Benchmark for SnSe2 (P-3m1)

Cohesive energy
- lab: 3.03 eV per atom (heats of formation)
- calculated, PBE: 3.15 eV/atom

Density
- lab: 6.01 g/cm³ (trigonal)
- calculated, PBE: 5.05 g/cm³
- calculated, HSE06: 5.23 g/cm³

Band gap
- lab: 1.0 eV
- lab: 1.2 eV (300 K, optical absorption)
- calculated, PBE: 0.69 eV
- calculated, HSE06: 1.43 eV